C6H11Cl13N2Zn6 (C2): calculated and measured properties

Volume
- calculated, r²SCAN+rVV10: 16.66 Å³/atom
- lab: 17.30 Å³/atom (120 K, diffraction)